Simulation summary

HSE06+D3 run on CsGeB3O7 [Pna21] finished: theoretical electronic band gap = 6.82 eV [measured: band gap 5.76 eV]
rVV10 run on lillianite (Pb3Bi2S6) finished: atomic volume = 27.0 Å^3/atom [measured: volume 25.89 Å³/atom (diffraction)]
QSGW with the vertex run on CaO (calcium oxide), with r2SCAN cell and atomic positions finished: theoretical electronic band gap = 7.35 eV [measured: band gap 6.9 eV (direct, from optical data)]
optB88-vdW run on rock-salt lanthanum monoselenide [Fm-3m] finished: formation energy from the elements = -2.06 eV atom⁻¹ [measured: formation enthalpy -405 kJ/mol (cubic, 298 K)]
r²SCAN run on fluorite cadmium fluoride [Fm-3m], at the r2SCAN+D4 geometry finished: high-frequency dielectric constant ε∞ = 2.65 [measured: electronic permittivity 2.4 (fluorite, 80 K)]
r2SCANh run on SmPO4 [P21/c] finished: a-axis lattice constant = 6.342 angstrom, b lattice parameter = 6.886 angstrom, lattice parameter c = 8.035 angstrom, unit-cell angle β = 126.11 deg [measured: b = 6.888 Å (diffraction, on the paper's own axes)]
MS2 run on D022 titanium trialuminide finished: atomic volume = 15.7 Å^3/atom
optB86b-vdW run on SrHI3O9 [P2_1/c] finished: theoretical smallest direct gap = 3.02 eV
PBE+D3 run on BaTi5O11 (barium pentatitanate) [P2_1/c] finished: theoretical electronic band gap = 2.70 eV
PBE+D3 run on chalcopyrite zinc germanium arsenide [I-42d] finished: bulk elastic modulus = 67 GPa
BLYP run on alpha-dibismuth trimolybdenum dodecaoxide (remark: it relaxed far from the starting structure) finished: formation energy from the elements = -1.91 eV atom⁻¹
B3LYP run on NaCl-type gadolinium arsenide finished: spin moment of gadolinium = 7.03 Bohr magnetons